Computed values

| Compound | Symmetry | Case | Method | Remark | Result | measured |
|---|---|---|---|---|---|---|
| rhombohedral Co₄NiVS₈ | R3m, #160 | - | OFR2 | - | density of electronic states g(E) within roughly 0.4 eV on either side of the Fermi level 0.360 states/eV per atom; near-EF spin polarization -8.94 %; maximum local spin moment 1.898 μ_B | - |
| monoclinic ordered Ta₀.₂₅Nb₀.₇₅N | P2₁/m, #11 | pressurized to 12 GPa | GGA-PBEsol | - | density of electronic states g(E) within roughly 0.4 eV on either side of the Fermi level 0.384 states/eV per atom | - |
| CrCoPt6 | P4mm | - | HSEsol | - | density of electronic states g(E) within roughly 0.4 eV on either side of the Fermi level 0.624 states/eV per atom; maximum local spin moment 3.481 μ_B | - |
| monoclinic PbHgTe₂ | C2/m, #12 | - | LDA (VWN)+SOC | - | density of electronic states g(E) within roughly 0.4 eV on either side of the Fermi level 0.402 states/eV per atom | - |
| monoclinic In₄Pd₆SnPb | C2/m, #12 | - | HSE06 | - | density of electronic states g(E) within roughly 0.4 eV on either side of the Fermi level 0.244 states/eV per atom | - |
| TiFe6Ge6 | Immm | on the lattice of MnFe6Ge6 | r²SCAN | - | density of electronic states g(E) within roughly 0.4 eV on either side of the Fermi level 0.478 states/eV per atom; near-EF spin polarization -20.56 %; maximum local spin moment 2.462 μ_B | unstrained TiFe6Ge6 (P6/mmm): ordered moment 1.68 μB (for Fe, 2 K, powder neutron diffraction) |
| orthorhombic TaTiPt₁₀ | Pmmm, #47 | - | r²SCAN-L | - | density of electronic states g(E) within roughly 0.4 eV on either side of the Fermi level 0.740 states/eV per atom | - |
| Ru4CoPtAl6 | P4/mmm | -1% biaxial strain in the (001) plane | AM05 | - | density of electronic states g(E) within roughly 0.4 eV on either side of the Fermi level 0.592 states/eV per atom | - |
| monoclinic HfZn₃AlGa₂ | C2/c, #15 | - | MS-B86bl | - | density of electronic states g(E) within roughly 0.4 eV on either side of the Fermi level 0.281 states/eV per atom | - |
| orthorhombic Ba₇Y₃C₂ | Cmmm, #65 | - | HSE06 | - | density of electronic states g(E) within roughly 0.4 eV on either side of the Fermi level 1.083 states/eV per atom | - |
| tetragonal Pd₂AgCu₃ | I4/mmm, #139 | I4/mmm ordering, 56% unlike pairs | r²SCAN+SOC | - | density of electronic states g(E) within roughly 0.4 eV on either side of the Fermi level 0.270 states/eV per atom | - |
| trigonal ZrV₃S₅Te₃ | P3m1, #156 | same cell size and shape as ZrMo₃S₅Te₃ | r²SCAN+D3(BJ) | - | density of electronic states g(E) within roughly 0.4 eV on either side of the Fermi level 0.391 states/eV per atom; near-EF spin polarization 14.90 %; maximum local spin moment 1.227 μ_B | - |
| tetragonal Fe₂CoNi₉ | P4/mmm, #123 | - | GGA-PBEsol | - | density of electronic states g(E) within roughly 0.4 eV on either side of the Fermi level 1.093 states/eV per atom; near-EF spin polarization -66.37 %; maximum local spin moment 2.782 μ_B | - |
| Fe2Ru9Zn | P4/mmm | - | rMS-RPBEl | - | density of electronic states g(E) within roughly 0.4 eV on either side of the Fermi level 1.110 states/eV per atom; near-EF spin polarization 4.10 %; maximum local spin moment 2.201 μ_B | - |
| orthorhombic Ti₂VMoSe₈ | Pmm2, #25 | - | BEEF-vdW | - | density of electronic states g(E) within roughly 0.4 eV on either side of the Fermi level 0.545 states/eV per atom | - |
| cubic perovskite PbMoO3 | Pm-3m | - | GGA-PBEsol | - | density of electronic states g(E) within roughly 0.4 eV on either side of the Fermi level 0.421 states/eV per atom | - |
| IrNi3Ag6Al2 | P3m1 | - | LDA | - | density of electronic states g(E) within roughly 0.4 eV on either side of the Fermi level 0.637 states/eV per atom | - |
| monoclinic Rh₄NiAgAl₆ | C2/m, #12 | - | GGA-PBEsol | - | density of electronic states g(E) within roughly 0.4 eV on either side of the Fermi level 0.397 states/eV per atom; modulus of rigidity (Hill average) 59.26 GPa; polycrystalline Young's modulus (Hill) 160.5 GPa; Voigt-Reuss-Hill Poisson ratio ν_VRH 0.354; isotropic aggregate VP 5.857 km/s; transverse acoustic velocity vT in polycrystalline form 2.783 km/s | - |
| orthorhombic TaCoTe₅ | Cmcm, #63 | - | rVV10 | doubtful | density of electronic states g(E) within roughly 0.4 eV on either side of the Fermi level 0.644 states/eV per atom | - |
| monoclinic RuWMoO₈ | Cm, #8 | under biaxial strain of +1.5% in the (100) plane | LDA | - | density of electronic states g(E) within roughly 0.4 eV on either side of the Fermi level 0.247 states/eV per atom | - |
| monoclinic ordered Zr₀.₃₇₅Ti₀.₆₂₅Si | Pm, #6 | - | HSE06 | - | density of electronic states g(E) within roughly 0.4 eV on either side of the Fermi level 0.249 states/eV per atom | - |
| WTi5ZrN7 | R3m | - | AM05 | - | density of electronic states g(E) within roughly 0.4 eV on either side of the Fermi level 0.422 states/eV per atom | - |
| MoPt3S8 | C2/m | - | rev-vdW-DF2 | - | density of electronic states g(E) within roughly 0.4 eV on either side of the Fermi level 0.339 states/eV per atom | - |
| tetragonal Np₂Te₅ | P4₂/nmc, #137 | +1.5% [110] uniaxial strain, lateral dimensions fixed | GGA-PBEsol | - | density of electronic states g(E) within roughly 0.4 eV on either side of the Fermi level 1.980 states/eV per atom; near-EF spin polarization 86.91 %; E_strain 1.650 meV atom⁻¹; stress along the uniaxial loading direction (positive for tension) 1.389 GPa | - |
| cubic Co₈Fe₄AlSi₃ | Pm3̄m, #221 | under biaxial strain of +1.5% in the (001) plane | r²SCAN | - | density of electronic states g(E) within roughly 0.4 eV on either side of the Fermi level 0.248 states/eV per atom; near-EF spin polarization 27.55 %; maximum local spin moment 3.057 μ_B | - |
| monoclinic HfTaTeSSe₂ | Pm, #6 | under biaxial strain of +1.2% in the (001) plane | HSE06 | - | density of electronic states g(E) within roughly 0.4 eV on either side of the Fermi level 0.376 states/eV per atom | - |
| Ti9O17 | P-1 | - | r²SCAN+D3(BJ)-ATM | - | density of electronic states g(E) within roughly 0.4 eV on either side of the Fermi level 0.506 states/eV per atom | - |
| rhombohedral Cu₄AsN₇ | R3, #146 | - | r²SCAN | - | density of electronic states g(E) within roughly 0.4 eV on either side of the Fermi level 0.267 states/eV per atom | - |
| orthorhombic SrAg₃ | Pnma, #62 | - | r²SCAN+SOC | - | density of electronic states g(E) within roughly 0.4 eV on either side of the Fermi level 0.378 states/eV per atom; ΔE (vs. R3̄m phase) -26.66 meV atom⁻¹ | - |
| monoclinic ordered Ru₃Al₂Si₀.₅Ge₀.₅ | C2/m, #12 | -1% [100] uniaxial strain | LDA | - | density of electronic states g(E) within roughly 0.4 eV on either side of the Fermi level 0.565 states/eV per atom | - |
| triclinic C₁₀H₆Cl₂AuI₄N₂ | P1̄, #2 | under biaxial strain of -3% in the (001) plane | LDA | - | density of electronic states g(E) within roughly 0.4 eV on either side of the Fermi level 0.112 states/eV per atom | - |
| tetragonal CrZn₃ | I4/mmm, #139 | alternating spin-up and spin-down (110) planes | r²SCAN | - | density of electronic states g(E) within roughly 0.4 eV on either side of the Fermi level 0.435 states/eV per atom; maximum local spin moment 3.499 μ_B; total energy with respect to the ferromagnetically initialized calculation 22.01 meV per Cr atom | - |